Compound & Space group & Case & Functional & Atomic volume [Å3/atom] & experimental value \\
\hline
YZnGa$_{5}$ & P4/mmm & - & HISS & 19 & - \\
Zr$_{2}$PdAl$_{3}$ & R$\bar{3}$m & - & rev-vdW-DF2 & 17 & - \\
In$_{2}$Al$_{5}$As$_{4}$Sb$_{3}$ & R3m & - & PET-OMat-S (machine-learned potential) & 28 & - \\
Hf$_{2}$ZrGa$_{3}$ & Cmmm & (001) in-plane biaxial strain of +2.25% & WC & 18 & - \\
Cu2AuSbSe4 & I-42m & - & DFT-PBEsol & 23 & - \\
AlB$_{2}$P$_{2}$Sb & P3m1 & - & MS0 & 17 & - \\
stannite Ag$_{2}$CdGeSe$_{4}$ & I$\bar{4}$2m & - & DFT-r2SCAN & 26 & - \\
MgCdHgTe$_{3}$ & Cm & - & DFT-PBEsol & 34 & - \\
Al$_{3}$InP$_{2}$Sb$_{2}$ & Cm & - & DFT-PBEsol & 26 & - \\
orthorhombic perovskite BiInO$_{3}$ & Pna2$_{1}$ & - & MACE-MPA-0 (machine-learned potential) & 15 & volume 13.99 Å³/atom (diffraction) \\
BeCd3S3Se & P3m1 & at 1 GPa & r2SCAN+D4 & 23 & - \\
beta-SrSi$_{2}$ & - & - & DFT-r2SCAN & 23 & volume 22.63 Å³/atom (diffraction) \\
zinc-blende InSb & F$\bar{4}$3m & - & DFT (LDA) & 34 & volume 33.85 Å³/atom (diffraction) \\
Fe3Ge & Pm-3m & - & TPSS & 12 & Fe3Ge (P63/mmc): volume 12.21 Å³/atom (diffraction) \\
ScGa$_{2}$AlN$_{4}$ & Amm2 & +0.75% uniaxial strain parallel to [100] & WC & 12 & - \\
RuCuZn$_{2}$ & Fm$\bar{3}$m & - & r2SCAN+SOC & 13 & - \\